- SnSiO4 (Pmn21): PBE volume per atom 10.4 A^3/atom
- Co2Cu (P-3m1): MEAM (force field) volume per atom 11.4 A^3/atom
- AlB2-type ZrB2 (P6/mmm): SevenNet-l3i5 (machine-learned potential) volume per atom 10.4 A^3/atom [experiment: volume = 10.18 Å³/atom (diffraction)]
- RbInTe2 (I4/mcm): r2SCAN volume per atom 37.5 A^3/atom